Rb4H4TeS3 (#8) by DFT (r2SCAN) → transverse sound velocity vt of the polycrystalline aggregate 1.393 km s⁻¹, Debye temperature from elastic constants 156.4 K
TaWN2 (tantalum tungsten nitride) (#36) by HSEsol → volume per atom 10.2 Å3/atom
zircon-type lutetium vanadate (#141), under biaxial strain of +0.8% in the (001) plane by DFT (r2SCAN) (remark: without LO-TO splitting) → highest Γ-point phonon frequency 913 cm^-1 [experiment: unstrained LuVO4 (I41/amd): highest zone-centre phonon 900 cm⁻¹ (single crystal, polarized micro-Raman spectroscopy)]
CsLiZnO2 (cesium lithium zinc oxide) (#156) by DFT (LDA) → calculated band gap 1.81 eV
Zn2HfO4 (zinc hafnium oxide) (#12) by hybrid DFT (HSE06) → unit cell dimension a 11.18 Å, cell parameter along the b axis 3.258 Å, c lattice constant 5.184 Å, crystal density 6.858 g/cc, average distance from each atom to its closest neighbor 1.950 Å, interaxial angle β in the conventional cell 106.9 °
Pb2Sn2Se2STe (#47) by DFT (LDA) (remark: doubtful: it includes the strain energy of another functional's geometry) → E_mix (ref. Pb2Sn2Se3Te and Pb2Sn2S3Te, both Pmmm) 0.365 meV per atom
GaSnSb (gallium tin antimonide) (#164), uniaxially strained by -3% along [1-100] by DFT (LDA) → volume per atom 29.3 Å3/atom
NaLa2TaO6 (R3) by AM05 → calculated band gap 4.16 eV
intermetallic Ni2CuGa3 (#164) by DFT (r2SCAN) → E_form -0.25 eV atom⁻¹
TiHf2NbC4 (Pmm2) by DFT (PBEsol) → bulk elastic modulus 270 GPa
NbNi2Sn (Fm-3m) by HISS → DOS near EF (about ±0.2 eV) 0.323 states/eV per atom, mean Fermi velocity ⟨vF⟩ 6.661 10⁵ m/s
Sc2Pt2Ni2ZnIn (#115) by DFT (PBEsol) → bulk elastic modulus 151 GPa
In4Ga2P3Bi3 (Pmm2) by DFT (r2SCAN) (remark: doubtful; metallic, and in good metals electrons carry most of the heat; the lattice part leaves out scattering by electrons, so may be too high) → lattice thermal conductivity (κxx + κyy + κzz)/3 at 300 K 2.298 W m⁻¹ K⁻¹, isotropic average of the lattice thermal conductivity tensor at 300 K in the absence of isotopic disorder 2.305 W m⁻¹ K⁻¹
intermetallic VAl (#8) by DFT (r2SCAN) → E_form -0.23 eV atom⁻¹
Cs2NaTaTe3Se (#8) by DFT (r2SCAN) → E_form -1.04 eV atom⁻¹
intermetallic Ti2Ru3PtAl2 (#123) by optB88-vdW → DOS near EF (about ±0.2 eV) 0.279 states/eV per atom
CsRbSn2O3 (R-3m), at 4.5 GPa by DFT (r2SCAN) → unit cell dimension a 5.964 Å, c lattice constant 14.94 Å, crystal density 5.453 g/cc, average distance from each atom to its closest neighbor 2.309 Å, minimum first-shell coordination distance d_min of Cs 3.027 Å, d_max from Cs to its first coordination shell 3.027 Å
niobium disilicide (#11) by PBEsol+DMFT → largest persistent d-electron local moment in the paramagnet 0.081 μB, largest instantaneous d-shell magnetic moment 1.704 μB, mass enhancement m*/m 1.059
RbCdAs (rubidium cadmium arsenide) (#129) by SevenNet-0 (machine-learned potential) (remark: without LO-TO splitting) → highest Γ-point phonon frequency 124 cm^-1
HfTiZr2S6Se2 (Cm) by optB88-vdW → calculated band gap 0.47 eV
AuGaTe2 (gold gallium telluride) (#122) by DFT (PBEsol) → elastic tensor component C44 22.38 GPa, polycrystalline Poisson's ratio ν (Hill average) 0.361, longitudinal sound velocity vl (polycrystalline) 3.308 km s⁻¹, transverse sound velocity vt of the polycrystalline aggregate 1.542 km s⁻¹, Debye temperature from elastic constants 165.6 K
Al3AsSb2 (#115) by DFT (PBEsol) → lowest q = 0 optical phonon frequency ν_opt (minus sign if imaginary) 47.52 cm^-1
La3Y2LuSb3Bi3 (#8) by AM05 (remark: doubtful: it includes the strain energy of another functional's geometry) → E_mix (ref. LaYSbBi and LaLuSbBi, both R3m) 0.805 meV per atom
antiperovskite Mg3NAs (Pm-3m) by DFT (PBEsol) → volume per atom 14.9 Å3/atom